{"formula": "Hf2ZrTaO8", "sg": "Pmm2", "case": "(001) biaxial strain, ε = -1%", "xc": "GGA-PBE", "lattice constant a [Å]": 3.557, "lattice constant b [Å]": 3.561, "lattice constant c [Å]": 10.43, "density [g/cm³]": 9.519, "mean distance to the nearest neighbour [Å]": 2.055, "shortest distance from Ta to its first shell of neighbours [Å]": 2.034}
{"formula": "MoSSe", "case": "two-dimensional structure", "xc": "HSE06@PBE", "remark": "doubtful", "ionization potential [eV]": 5.4}
{"formula": "LaHg2", "sg": "P6/mmm", "case": "(0001) biaxial strain, ε = -3%", "xc": "DFT-LDA", "computed band gap [eV]": 0.0}
{"formula": "NaAgSe", "sg": "P4/nmm", "xc": "PBEsol0", "computed band gap [eV]": 1.8}
{"formula": "BaSr2Ru3O9", "sg": "Cmmm", "case": "(100) biaxial strain, ε = -4.5%", "xc": "MS2", "remark": "doubtful: the cell isn't fully relaxed", "computed band gap [eV]": 0.0}
{"formula": "Gd3Ni2Ga5Ge4", "sg": "Immm", "xc": "PBE+U", "largest spin moment on one atom [μB]": 6.920}
{"formula": "La2ScAlO6", "sg": "P4/mmm", "case": "at 4 gigapascals", "xc": "GGA-PBE", "electron effective mass [m_e]": 0.63}
{"formula": "L12 ZrAl3", "sg": "Pm-3m", "experiment": "ZrAl3 (tetragonal, I4/mmm): band gap 0 eV (a metal, no gap)", "xc": "r²SCAN", "computed band gap [eV]": 0.0}
{"formula": "CuP2SbSe6", "sg": "P-31c", "case": "-0.8% biaxial strain in the (11-20) plane", "xc": "PBE+D3(BJ)", "computed smallest direct gap [eV]": 0.522}
{"formula": "InGaAl2N4", "sg": "P3m1", "case": "-1% uniaxial strain along [1-100]", "xc": "HSE06@PBE", "computed smallest direct gap [eV]": 2.365}
{"formula": "Ti3SiC4", "sg": "P-43m", "xc": "PET-OMat-S (machine-learned potential)", "lowest optical phonon at the zone centre (negative if imaginary) [cm⁻¹]": 209.3}
{"formula": "CoNi2Si6", "sg": "I4/mmm", "case": "+2% uniaxial strain along [100]", "xc": "GGA-PBEsol", "computed band gap [eV]": 0.0}
{"formula": "Na3ClI2", "sg": "P-3m1", "case": "+1.5% biaxial strain in the (0001) plane", "xc": "PBE+D3", "volume [Å³/atom]": 30}
{"formula": "Co2CuAl", "sg": "P4/mmm", "xc": "EAM (force field)", "lowest optical phonon at the zone centre (negative if imaginary) [cm⁻¹]": 176.7}
{"formula": "ScCuMn2S4", "sg": "P4/mmm", "case": "at 8 gigapascals", "xc": "GGA-PBE", "lattice constant a [Å]": 4.290, "lattice constant c [Å]": 6.439, "density [g/cm³]": 4.856, "mean distance to the nearest neighbour [Å]": 2.298, "shortest distance from Sc to its first shell of neighbours [Å]": 2.711, "longest distance from Sc to its first shell of neighbours [Å]": 2.711}
{"formula": "Ge2BiSc3Te8", "sg": "Pm", "xc": "PET-OMAD-S (machine-learned potential)", "lowest optical phonon at the zone centre (negative if imaginary) [cm⁻¹]": 19.58}
{"formula": "HgFeAl4Se8", "sg": "F-43m", "xc": "GGA-PBEsol", "formation energy [eV/atom]": -0.6}
{"formula": "β-Cu2HgI4", "case": "(100) biaxial strain, ε = -2.4%", "experiment": "Cu2HgI4 (I-42m): band gap 1.96 eV (film, optical measurement)", "xc": "GGA-PBEsol", "computed smallest direct gap [eV]": 0.585}
{"formula": "CsBa2AsCl2", "sg": "P-6m2", "case": "+2.25% uniaxial strain along [11-20]", "xc": "HSE06@PBE", "computed smallest direct gap [eV]": 1.613}
{"formula": "SnSi2O6", "sg": "C2", "case": "(001) biaxial strain, ε = -1.6%", "xc": "GGA-PBE", "remark": "doubtful", "hole mass (harmonic mean over directions) [m_e]": 3.272}
{"formula": "ZrMoSi4", "sg": "P2", "case": "(010) biaxial strain, ε = +1.6%", "xc": "r²SCAN", "longest distance from Zr to its first shell of neighbours [Å]": 3.330, "strain normal to the (010) plane [%]": -0.571}
{"formula": "CuBiF4", "sg": "R-3m", "xc": "r²SCAN", "remark": "doubtful", "hole mass (harmonic mean over directions) [m_e]": 6.664}
{"formula": "NiPt", "sg": "R-3m", "case": "(0001) biaxial strain, ε = +1%", "experiment": "unstrained Ni0.5Pt0.5 (alloy, Fm-3m): ordered moment 0.28 μB (for Ni, magnetic diffuse neutron scattering)", "xc": "DFT-LDA", "density of states within about 0.2 eV of the Fermi level [states/eV per atom]": 1.663, "mean Fermi velocity [10⁵ m/s]": 3.030, "spin polarisation near the Fermi level [%]": -64.80, "largest spin moment on one atom [μB]": 0.764}
{"formula": "zincblende InSb", "sg": "F-43m", "experiment": "volume 33.98 Å³/atom (diffraction)", "xc": "DFT-LDA", "volume [Å³/atom]": 34}
{"formula": "Ni3In2PBr", "sg": "R3m", "case": "biaxially strained by +2% in the (0001) plane, cell otherwise fixed", "xc": "GGA-PBEsol", "density of states within about 0.2 eV of the Fermi level [states/eV per atom]": 0.464, "energy relative to the unstrained cell [meV/atom]": 6.861, "mean in-plane stress, positive in tension [GPa]": 3.360}
{"formula": "TiSi6C7", "sg": "R3m", "case": "(0001) biaxial strain, ε = +1.5%", "xc": "GFN1-xTB (tight binding)", "hole mass (harmonic mean over directions) [m_e]": 1.460}
{"formula": "Cd3Se2Te", "sg": "P3m1", "case": "(0001) biaxial strain, ε = +1%", "xc": "PBEsol+D3(BJ)", "computed band gap [eV]": 0.2}
{"formula": "NaCl-type LiF", "case": "at 6 gigapascals", "experiment": "LiF (Fm-3m) at ambient pressure: band gap 13.7 eV (single crystal, direct)", "xc": "HSE06@PBE", "computed smallest direct gap [eV]": 12.15}
{"formula": "HfTi2VO8", "sg": "Pm", "xc": "HSE", "magnetic moment [μB/atom]": 0.1}
{"formula": "VW4Si10", "sg": "I4/mmm", "case": "at 2 gigapascals", "xc": "GGA-PBE", "lattice constant a [Å]": 3.199, "lattice constant c [Å]": 39.18, "density [g/cm³]": 8.838, "mean distance to the nearest neighbour [Å]": 2.576, "shortest distance from W to its first shell of neighbours [Å]": 2.601, "longest distance from W to its first shell of neighbours [Å]": 2.661}
{"formula": "SrMgS2", "sg": "P4/mmm", "case": "at the lattice parameters of SrMgSe2", "xc": "AM05", "electron effective mass [m_e]": 0.17}
{"formula": "fcc Ni", "experiment": "volume 10.94 Å³/atom (293 K, diffraction)", "xc": "GGA-PBE", "volume [Å³/atom]": 11}